DFT results

As measured, In3Gd (Pm-3m) has a = 4.607 Å (single crystal, 295 K, X-ray diffraction). Calculations on cubic In₃Gd [Pm-3m, cubic] with AM05 yield an a-axis length of 4.589 Å. With r²SCAN, we obtain for orthorhombic MgB₄ [Pnma, orthorhombic] a theoretical minimum direct band gap of 0.87 eV. Calculations on alpha-InCl [P213] with PBE0 yield a theoretical band-gap energy of 3.57 eV. With BEEF-vdW, we obtain for goslarite (ZnSO₄·7H₂O) an atomic volume of 9.5 Å^3/atom. Experiment gives SnCs2I6 (Fm-3m) a volume of 43.67 Å³/atom (293 K, diffraction). With HSE06, we obtain for SnCs₂I₆ double perovskite an atomic volume of 47.5 Å^3/atom. Calculations on monoclinic Ca₄LaO₁₀B₃ [Cm, monoclinic] with BEEF-vdW yield a bulk modulus B of 88 GPa. When SiAs2 (Pa-3) is measured, a = 6.023 Å (diffraction). Calculations on pyrite-type SiAs₂ [Pa-3, cubic] with r²SCAN yield an a-axis length of 6.055 Å. Experimentally, LiBr (Fm-3m) has a band gap of 7.6 eV (rock salt, mostly low-temperature values). With G0W0 from r2SCAN, we obtain for rock-salt LiBr [Fm-3m, cubic] (structure relaxed at the r²SCAN level) a theoretical minimum direct band gap of 7.77 eV. With r²SCAN, we obtain for tetragonal Pd₂EuSi₂ [I4/mmm, tetragonal] a site-resolved spin magnetic moment of Eu of 6.71 Bohr magnetons. As measured, Mo3Ni2O8 (P63mc) has a = 5.757, c = 9.88 Å (300 K, powder diffraction). Calculations on hexagonal Mo₃Ni₂O₈ [P6₃mc, hexagonal] with r²SCAN yield an a-axis length of 5.727 Å and a length of lattice vector c of 9.907 Å. In the lab, PbCrO4 (P21/c) shows a formation enthalpy of -930.9 kJ/mol (298.15 K). With BEEF-vdW, we obtain for PbCrO4 [P21/c] a formation enthalpy of -1.72 eV/atom. Calculations on orthorhombic MnTbO₃ with GGA-PBE (remark: in its own antiferromagnetic order; 4f moments left out) yield a magnetic moment per atom of 0.00 μ_B/atom. With PBE0, we obtain for Ba2GaSe4 [P21/c] an atomic volume of 31.1 Å^3/atom. With B3LYP, we obtain for monoclinic ZrCa₃Si₂O₉ [P2₁/c, monoclinic] a theoretical minimum direct band gap of 6.70 eV. Measurements on SbSeI (Pnma) find a highest zone-centre phonon of 206 cm⁻¹ (film, Raman scattering). With r2SCAN0, we obtain for orthorhombic SbSeI [Pnma, orthorhombic] (remark: without LO-TO splitting) an ω_max(Γ) of 237 cm^-1. As measured, CdGeP2 (I-42d) has a = 5.741, c = 10.775 Å. Calculations on chalcopyrite CdGeP₂ with BLYP yield an a-axis length of 5.911 Å and a length of lattice vector c of 11.226 Å.